Computed values

PBE predicts that a substitutional In impurity at the Cd site (InCd) in ordered Cd<sub>0.5</sub>Mg<sub>0.5</sub>Te (space group P3m1) (doped with 11.1% indium) (remark: doubtful) has a M<sub>tot</sub> per cell of 0.496 μB and a largest local spin magnetic moment μ<sub>spin</sub> of 0.108 μB. LDA gives a substitutional P impurity at the Se site (PSe) in a sheet of ordered TiSTe<sub>0.25</sub>Se<sub>0.75</sub> (substituted fraction x = 1/9) (remark: doubtful: it includes the strain energy of another functional's geometry) a substitution energy of 1.52 eV. PBE predicts that TiPdSi2 (space group Pmc21) has an enthalpy of formation of -0.49 eV/atom. PBEsol gives the CsCl-type SiCo (110) surface (space group Pm-3m) (17.7 Å slab) an electron work function of 4.91 eV. As measured, SiCo (P213) has a work function of 4.87 eV (polycrystal). r²SCAN gives Pd<sub>7</sub>Se<sub>2</sub> (space group P2<sub>1</sub>/c) an electronic DOS in a window of about ±0.4 eV centered on the Fermi energy of 0.520 states/eV per atom. HSE06 gives Sb<sub>2</sub>SeTe<sub>2</sub> (space group R3m) a calculated lowest direct bandgap of 0.296 eV. In experiments on Sb2SeTe2 (alloy, R-3m), the band gap is 0.24 eV (300 K, infrared transmission). r²SCAN+rVV10 predicts that an ultrathin sheet of ordered W<sub>0.5</sub>Mo<sub>0.5</sub>SSe (space group Cm) (1-layer-thick film) has a conduction-band effective mass of 0.43 m_e. PBEsol gives a substitutional Br impurity at the Se site (BrSe) (site 2 of 3) in ordered CdSe<sub>0.75</sub>Te<sub>0.25</sub> (space group Cm) (substituted fraction x = 1/12) a substitution energy of 0.46 eV. r²SCAN+D4 gives a substitutional F impurity at the O site (FO) (site 3 of 3) in antimonic oxide (Sb<sub>2</sub>O<sub>5</sub>) (space group Cmcm) (substituted fraction x = 1/30) a calculated largest E<sub>g</sub> near the Fermi energy of 0.666 eV and a calculated gap between the highest occupied and lowest unoccupied levels of 0.000 eV. In experiments on Sb2O5 (phase not stated), the band gap is 3.0 eV (anodic passive film on the metal). PBE predicts that the Ni<sub>2</sub>AuSn (001) surface (space group Cmcm) (8.6 Å slab) has an electronic DOS in a window of about ±0.2 eV centered on the Fermi energy of 0.691 states/eV per atom. HSE06@PBE predicts that the rock salt magnesium monosulfide (001) surface (10.4 Å slab) has a calculated lowest direct bandgap of 4.387 eV. PBEsol predicts that the ordered NiGe<sub>0.5</sub>Si<sub>0.5</sub> (010) surface (space group Pmc2<sub>1</sub>) (5.7 Å slab) (remark: doubtful: it includes the strain energy of another functional's geometry) has an E<sub>surf</sub> of 2.33 J/m^2. r²SCAN gives the PtNiAl<sub>2</sub> (100) surface (space group I4/mmm) (10.4 Å slab) a mean NN distance of 2.489 angstrom, a geometric slab thickness excluding atomic radii of 8.473 angstrom and a shortest interatomic distance d<sub>min</sub> of 2.399 angstrom. PBEsol predicts that the alpha-titanium (0001) surface (6.9 Å slab) has an E<sub>surf</sub> of 2.19 J/m^2. In the lab, Ti (P63/mmc) shows a mean surface energy of 1.7 J/m². LDA gives a neutral Ti vacancy in TiMoN2 (space group P-3m1) (36-atom cell) an electronic DOS in a window of about ±0.4 eV centered on the Fermi energy of 0.455 states/eV per atom. PBE+D3(BJ) predicts that tetrachlorotitanium (TiCl<sub>4</sub>) (space group P2/c) has a mean shortest distance from Cl to any other atom of 2.273 angstrom. PBE+D3(BJ) gives BeCl2 (space group P-3m1) an a-axis lattice constant of 3.231 angstrom, a density of 2.556 g cm⁻³ and a mean NN distance of 2.248 angstrom. Experiment gives BeCl2 (phase not stated) a density of 1.899 g/cm³ (298 K). PBEsol predicts that a (110) film of ScN (about 10 Å thick, with Ta for the outermost Sc) has an electronic DOS in a window of about ±0.2 eV centered on the Fermi energy of 0.477 states/eV per atom. PBEsol gives NaCl-type tin monoarsenide an atomic volume of 23.3 Å3/atom. LDA predicts that NaAgSc<sub>2</sub>Te<sub>3</sub>Se (space group P4/mmm) has an electronic DOS in a window of about ±0.4 eV centered on the Fermi energy of 0.289 states/eV per atom. rev-vdW-DF2 gives an ultrathin sheet of SnBiSbTe<sub>4</sub> (space group R3m) (1-layer-thick film) an E<sub>vac</sub> − E<sub>CBM</sub> of 4.48 eV. vdW-DF2 gives a sheet of PbO (space group Pmn21) (1 layer) a VBM depth below vacuum of 4.61 eV. PBEsol gives delta′-dititanium nitride (space group I4<sub>1</sub>/amd) an atomic volume of 12.3 Å3/atom. Measurements on it find a volume of 12.58 Å³/atom (diffraction). PBE gives As substituting for Ge in Si7Ge (space group Cm) (1 in 4) (remark: doubtful: it includes the strain energy of another functional's geometry) a substitution energy of 0.31 eV.